DFT results

With PBEsol, we obtain for orthorhombic WSnO4 [Cmmm] a cell parameter a of 6.802 Å, a cell parameter along the b axis of 7.013 Å, a lattice parameter c of 3.014 Å, a D_calc of 8.466 g/cm^3, an average nearest-neighbor distance of 2.008 Å and a smallest interatomic separation of 1.943 Å.
With PBEsol, we obtain for a Cd substitutional on Ga in rhombohedral ordered Ga0.5Al0.5BN2 [R3m] (substituted fraction x = 1/4) a cell parameter a of 2.865 Å, a lattice parameter c of 28.76 Å, a doped-site bond distance d_avg, averaged over the 4 nearest neighbours of 2.076 Å and an atomic volume change ΔΩ/Ω_0 of 1.924 %.
Calculations on the neutral Sc vacancy in hexagonal ScAl3C3 [P6_3/mmc] (56-site supercell) with PBE yield an average nearest-neighbor outward relaxation at the defect site of 0.097 Å and a max. displacement of host atoms of 0.310 Å.
With MS2, we obtain for the (101) surface of MgHg2 [I4/mmm] (10.5 Å film) a work function φ of 4.2 eV.
Calculations on the neutral La vacancy in cubic La3Pt3Bi4 [I-43d] (40-site supercell) with r2SCAN yield a DOS near E_F (about ±0.4 eV) of 0.758 states/eV per atom.
With MS2, we obtain for an In substitutional on Au in beta-Ti3Au [Pm-3n] (substituted fraction x = 1/8) (remark: doubtful: it includes the strain energy of another functional's geometry) an energy of substitution of 0.8 eV.
With RPBE, we obtain for a S substitutional on Br in matlockite-type SrFBr (substituted fraction x = 1/8) a total magnetic moment per cell of 1 μB and a maximum local spin moment of 0.877 μB.
Calculations on a free-standing 2D crystal of orthorhombic BAs [Fmm2] (4L) with HSE06 yield a calculated direct band gap of 0.891 eV. Measurements on bulk BAs (zinc blende, F-43m) find a smallest direct gap of 4.12 eV (300 K, spectroscopic ellipsometry).
With PET-OMat-S (machine-learned potential), we obtain for L12 Ni3Pd [Pm-3m] a polycrystalline transverse sound velocity of 2.860 km s⁻¹ and a Θ_D (elastic) of 416.2 K.
With PET-OMat-S (machine-learned potential), we obtain for trigonal ordered Sn0.5Si1.5GeC [P3m1] a K_0 of 93 GPa.
With PET-OMat-S (machine-learned potential), we obtain for tetragonal Ca3LaIn4 [I-4m2] a cell volume per atom of 30 Å^3/atom.
Calculations on the (110) surface of rock-salt SnAs [Fm-3m] (8.1 Å film) with MACE-MPA-0 (machine-learned potential) yield a surface energy per unit area of 0.4 J/m^2.